Simulation summary

| formula | symmetry | case | method | remark | result | experiment |
|---|---|---|---|---|---|---|
| 3R-tungsten diselenide | - | - | vdW-DF-cx | - | energy of formation -0.6 eV/atom | WSe2 (P63/mmc): formation enthalpy = -185.3 kJ/mol (298 K) |
| Cd3 Hg1 Se8 | R-3, no. 148 | temperature: 300 | r2SCAN+rVV10 | - | lattice thermal conductivity along c at 300 K by the Boltzmann equation in r2SCAN 0.88 W/(m K) | - |
| trititanium pentoxide (Ti3O5) | C2/m, no. 12 | - | r2SCAN+U | - | energy of formation -3.2 eV/atom | Ti3O5 (monoclinic, C2/m): formation enthalpy = -2461 kJ/mol (298 K) |
| As1 Br2 Re4 S8 | P-1, no. 2 | - | r2SCAN+rVV10 | - | volume 22 Å³/atom | - |
| Ir1 Mn1 Sn1 | Cmcm, no. 63 | - | r2SCAN meta-GGA | - | density 11.76 g/cm³; energy above competing phases 57 meV/atom; cohesive energy 4.83 eV/atom; states at Fermi level 0.24 per eV per atom | - |
| In5 S4 Se2 | R-3m, no. 166 | - | r2SCAN+rVV10 | - | shear modulus 17 GPa; Young's modulus 46 GPa | - |
| B4 Cd1 N4 | P-6m2, no. 187 | - | r2SCAN meta-GGA | - | net moment 0.0 μB/atom | - |
| Al2BiP | I-42d | - | DD-r2SCANH with spin-orbit coupling | - | calculated band gap 1.3 eV | - |
| Na1 S7 Si1 Sm3 | P63, no. 173 | - | HSE06 hybrid DFT | 4f levels left out | calculated least direct gap 3.07 eV | - |
| Cr1 Mg2 O8 Ta2 | P-1, no. 2 | - | r2SCAN+U | - | largest atomic moment 3.07 μB; magnetisation 0.00 T; lead of parallel spins over the best other order -26 meV per magnetic atom | - |
| Cd1 Co5 In10 | P2/m, no. 10 | - | r2SCAN meta-GGA | the magnetic order is undecided | net moment 0.2 μB/atom | - |
| Cs8AlO4 | Ibam | (100) surface | r2SCAN meta-GGA | - | surface energy 0.1 J/m2 | - |
| Zn2InPSe2 | P3m1 | - | r2SCAN+rVV10 | - | volume 24 Å³/atom | - |
| Ag1 Al1 Na4 Te4 | Pbca, no. 61 | temperature: 300 | Boltzmann equation in r2SCAN+rVV10 | - | mean width of the phonons, as a share of their frequency, in r2SCAN with dispersion forces at 300 K 7.7 %; share of the lattice thermal conductivity that is tunnelling between modes in r2SCAN with dispersion forces at 300 K 56 % | - |
| Sb2 Se6 Zn3 | I-43m, no. 217 | temperature: 900, bands: hse06, carriers: electrons, doping: 19 | strained cells' stresses (r2SCAN) | - | longitudinal modulus, as AMSET was given it 44 GPa | - |
| ZrSnSe3 | R-3 | - | r2SCAN+rVV10 | - | energy of formation -1.0 eV/atom | - |